Simulation summary

* Be1 H2 O5 P2 (I213): hybrid DFT (HSE06) calculated minimum direct band gap 8.43 eV
* Cl6 Cs2 K1 Tl1 (Fm-3m): HSEsol calculated minimum direct band gap 3.87 eV, calculated SOC-corrected band gap 3.80 eV, D_calc 3.60 g/cm^3, energy above the convex hull of competing phases 12 meV/atom
* Li2 Mg1 Si1 (F-43m): hybrid DFT (HSE06) calculated minimum direct band gap 2.58 eV
* C1 N2 Tl2 (C2/m): hybrid DFT (HSE06) calculated minimum direct band gap 2.91 eV
* Ir1 Nb1 O6 Sr2 (C2/m): hybrid DFT (HSE06) calculated minimum direct band gap 2.76 eV
* As1 P2 Sb1 Se6 (Cm): hybrid DFT (HSE06) calculated minimum direct band gap 0.87 eV
* CaZn2P2 (P-3m1): hybrid DFT (HSE06) calculated minimum direct band gap 1.88 eV, D_calc 4.01 g/cm^3, energy above the convex hull of competing phases -108 meV/atom
* Cr1 F1 O1 (Pmmn): hybrid DFT (HSE06) calculated minimum direct band gap 4.09 eV
* Rb2MnSe2 (Ibam): hybrid DFT (HSE06) calculated minimum direct band gap 3.14 eV, D_calc 3.78 g/cm^3
* Cl6 Cr1 Pd1 (C2): r2SCAN+U calculated minimum direct band gap 0.56 eV
* Be1 Cl4 Mn1 (I-4): r2SCAN+U calculated minimum direct band gap 5.03 eV
* Ca3 La1 Sb1 Te3 (P4/mmm): hybrid DFT (HSE06) calculated minimum direct band gap 0.49 eV
* K2 Pd1 S2 (Immm): HSEsol calculated minimum direct band gap 2.83 eV, D_calc 3.53 g/cm^3, energy above the convex hull of competing phases -69 meV/atom
* Cl1 Pd2 Se3 (P-1): hybrid DFT (HSE06) calculated minimum direct band gap 1.57 eV
* Al1 Cr1 N2 (R-3m): hybrid DFT (HSE06) calculated minimum direct band gap 3.76 eV
* Al1 F2 H1 O1 (C2/c): hybrid DFT (HSE06) calculated minimum direct band gap 7.77 eV
* Ag1 As2 Li1 S4 (P1): hybrid DFT (HSE06) calculated minimum direct band gap 2.19 eV
* Ir1 Li1 Pb1 Zr1 (F-43m): hybrid DFT (HSE06) calculated minimum direct band gap 2.37 eV
* CuPt-type In0.5Ga0.5P: hybrid DFT (HSE06) calculated minimum direct band gap 1.54 eV; vs measured: band gap = 1.85 eV (CuPt-ordered, 298 K, ordered alloy, smallest gap observed)
* As1 Cr1 Li1 Na1 (P4/nmm): DFT (r2SCAN) calculated minimum direct band gap 0.16 eV
* Mn1 O4 Tl2 (C2/m): r2SCAN+rVV10 calculated minimum direct band gap 0.68 eV
* Ba1 Nb2 O6 (P63/m): hybrid DFT (HSE06) calculated minimum direct band gap 5.60 eV; vs measured: Ba1 Nb2 O6 (C2221): band gap = 3.77 eV (powder, diffuse reflectance)
* Na6 O7 Si2 (P1): hybrid DFT (HSE06) calculated minimum direct band gap 4.81 eV
* Be1 Cl2 (Pn-3m): r2SCAN0 calculated minimum direct band gap 8.92 eV, D_calc 1.03 g/cm^3; vs measured: Be1 Cl2 (α): density = 1.9 g/cm³
* O5 Tc1 Tl3 (R-3): DFT (r2SCAN) calculated minimum direct band gap 1.88 eV
* F6 Ge1 Sr1 (R-3): hybrid DFT (HSE06) calculated minimum direct band gap 8.73 eV, D_calc 3.16 g/cm^3, energy above the convex hull of competing phases -137 meV/atom
* K4 O3 Pb1 (P-1): hybrid DFT (HSE06) calculated minimum direct band gap 3.29 eV
* cristobalite-type BAsO4 (I-4): hybrid DFT (HSE06) calculated minimum direct band gap 7.30 eV
* Ag1 As1 S1 Se1 (Cc): hybrid DFT (HSE06) calculated minimum direct band gap 1.26 eV
* As1 O2 (Pnma): r2SCAN+rVV10 calculated minimum direct band gap 4.68 eV
* Bi1 F6 Ga1 (R-3): hybrid DFT (HSE06) calculated minimum direct band gap 6.97 eV
* Ba1 I2 O6 (Pa-3): HSEsol calculated minimum direct band gap 5.25 eV, calculated SOC-corrected band gap 4.98 eV, D_calc 3.98 g/cm^3, energy above the convex hull of competing phases 93 meV/atom; vs measured: Ba1 I2 O6 (C2/c): density = 5.23 g/cm³ (293 K)